We ran PET-OMat-S (machine-learned potential) on GaAl₂N₃ (P3m1, #156) (remark: without LO-TO splitting) and found that its highest zone-center phonon is 759 cm⁻¹. When Ag₂ZnSnS₄ (I4̄2m, #121) ((110) biaxial strain, ε = +1.5%) is calculated with PBEsol, the strain normal to the (110) plane is -1.456 %. We ran r²SCAN on ordered Hg₀.₅Zn₀.₅S₀.₅Te₀.₅ (P3m1, #156) ((0001) biaxial strain, ε = +1.5%) and found that its lattice constant a is 4.327 Å, its lattice constant c is 13.74 Å, its density is 6.346 g/cm³, its mean distance to the nearest neighbour is 2.542 Å, its shortest distance from Hg to its first shell of neighbours is 2.562 Å and its longest distance from Hg to its first shell of neighbours is 2.829 Å. When C15 ScAl₂ (Fd3̄m, #227) (at 5 GPa) is calculated with PET-OMAD-S (machine-learned potential), the lowest optical phonon at the zone centre (negative if imaginary) is 151.4 cm⁻¹. We ran PBE+D3(BJ) on VSeTe (P3m1, #156) and found that its density of states within about 0.4 eV of the Fermi level is 0.601 states/eV per atom, its spin polarisation near the Fermi level is -23.85 % and its largest spin moment on one atom is 0.804 μB. When ordered InTe₀.₅S₀.₅ (Fmmm, #69) (at 4 GPa) is calculated with PW91, the calculated band gap is 0.00 eV. When HfSn₃O₈ (Pmm2, #25) (at the lattice parameters of HfZr₃O₈) is calculated with PBE, the hole mass (harmonic mean over directions) is 1.880 m_e. When Pt₆TiSi₂ (P6̄, #174) is calculated with PBEsol, the volume is 14.7 Å³ per atom. When ZrTi₂N₃ (Immm, #71) ((001) biaxial strain, ε = +1%) is calculated with PET-OMAD-S (machine-learned potential), the energy relative to the unstrained cell is 3.022 meV/atom and the mean in-plane stress, positive in tension is 4.643 GPa. When rhombohedral BiFeO₃ (+3.6% biaxial (0001) strain at constant perpendicular cell length) is calculated with PBEsol, the calculated smallest direct gap is 0.965 eV. We ran PBEsol on CoMnO3 (R-3) (remark: not the ground state) and found that its magnetic moment is 1.17 μB per atom. In the lab, it shows a saturation moment per atom of 0.144 μB (ilmenite, extrapolated to 0 K and infinite field). When ordered Hf₀.₇₅Ti₀.₂₅N (C2/m, #12) ((010) biaxial strain, ε = -1.5%) is calculated with PET-OMat-S (machine-learned potential), the energy relative to the unstrained cell is 7.753 meV/atom and the mean in-plane stress, positive in tension is -7.560 GPa. When SrLaZnSbO₆ (F4̄3m, #216) is calculated with r²SCAN (remark: doubtful), the hole mass (harmonic mean over directions) is 0.676 m_e. We ran PET-MAD-S 1.6 (machine-learned potential) on ordered Ge₀.₂₅Si₀.₇₅ (P4̄m2, #115) ((100) biaxial strain, ε = -1%) and found that its energy relative to the unstrained cell is 2.392 meV/atom and its mean in-plane stress, positive in tension is -1.844 GPa. We ran r²SCAN on NbWTaSi6 (I4mm) and found that its calculated band gap is 0.00 eV. We ran PBE+D3(BJ) on LiNbNCl (P6̄m2, #187) ((0001) biaxial strain, ε = +2.4%) and found that its lattice constant a is 3.131 Å, its lattice constant c is 12.46 Å, its density is 4.686 g/cm³, its mean distance to the nearest neighbour is 2.258 Å, its shortest distance from Cl to its first shell of neighbours is 2.575 Å and its longest distance from Cl to its first shell of neighbours is 2.575 Å. When beta-CuCl is calculated with HSE06, the calculated band gap is 2.38 eV. Measurements on CuCl (F-43m) find a band gap of 3.4 eV (4 K). When Ni₄Cd₃Ge₃ (P2/m, #10) is calculated with PBE, the density of states within about 0.2 eV of the Fermi level is 0.350 states/eV per atom. We ran PBE on Sn3STe2 (P-3m1) (on the lattice of Pb3STe2) and found that its bulk modulus is 31 GPa. When La₉Y₂Fe₄In₉ (Cmmm, #65) is calculated with PBE, the volume is 26.9 Å³ per atom. We ran PBEsol on kesterite-type Cu₂ZnSiSe₄ and found that its calculated smallest direct gap is 0.646 eV. Measurements on Cu2ZnSiSe4 (wurtz-stannite, Pmn21) find a smallest direct gap of 2.35 eV (300 K). When TiNbO₄ (Cmmm, #65) ((100) biaxial strain, ε = -3%) is calculated with PBEsol, the volume is 10.5 Å³ per atom. When LuSc2N3 (Immm) (+2.4% uniaxial strain along [001]) is calculated with PBE, the lowest optical phonon at the zone centre (negative if imaginary) is 150.4 cm⁻¹. We ran PBE on ScI₂ (Fm3̄m, #225) and found that its formation energy is -0.87 eV per atom. When ZnPb₄SSe₄ (I4mm, #107) is calculated with rev-vdW-DF2, the volume is 27.2 Å³ per atom. When ScCu2GaO4 (P-3m1) is calculated with r²SCAN, the calculated band gap is 1.39 eV. When CoIrNi₂Ge₄ (Pm, #6) is calculated with MACE-MPA-0 (machine-learned potential), the formation energy is -0.29 eV per atom. When MgGaAlSe₄ (I4̄, #82) (at 4 GPa) is calculated with r²SCAN, the change in volume is -8.361 %. We ran PBEsol on ordered BaHg₀.₅Cd₀.₅O₂ (P4/mmm, #123) and found that its density of states within about 0.2 eV of the Fermi level is 0.154 states/eV per atom. When ordered Sn₀.₂₅Si₀.₇₅ (Pmn2₁, #31) is calculated with PBE (remark: without LO-TO splitting), the highest zone-center phonon is 471 cm⁻¹. When AgCd₂FeTe₄ (Cm, #8) ((001) biaxial strain, ε = +3%) is calculated with PBE, the lattice constant a is 15.51 Å, the lattice constant b is 4.652 Å, the lattice constant c is 7.615 Å, the density is 5.545 g/cm³, the mean distance to the nearest neighbour is 2.723 Å and the shortest distance from Te to its first shell of neighbours is 2.583 Å. When ordered Mg₀.₅Hg₀.₅S (R3m, #160) is calculated with LDA, the electron effective mass is 0.09 electron masses.